DFT results

rhombohedral graphite (C) [R-3m] by GFN1-xTB (tight binding) -> V/N 8.5 Å³ per atom [experimental value: volume 8.74 Å³/atom (diffraction)]
Zr3NiPdCuAl3 [P-6] by r²SCAN -> theoretical density 6.456 g/cm³, mean nearest-neighbor separation 2.599 Å, lattice parameter a 6.654 Å, cell length c 3.912 Å, mean distance between the palladium site and the 9 closest atoms 2.757 Å
SnCl₂ (stannous chloride) [#12], -1.2% biaxial strain parallel to (100) by TASK -> calculated bandgap 3.31 eV [experimental value: unstrained SnCl2 (Pnma): band gap 3.9 eV (300 K, diffuse reflectance)]
SrCa₅S₂Se₄ [#12] by GGA-PBEsol -> polycrystalline longitudinal elastic wave velocity v_l 5.221 km s⁻¹, transverse elastic wave velocity in the polycrystal 3.098 km s⁻¹, Θ_D (elastic) 349.4 K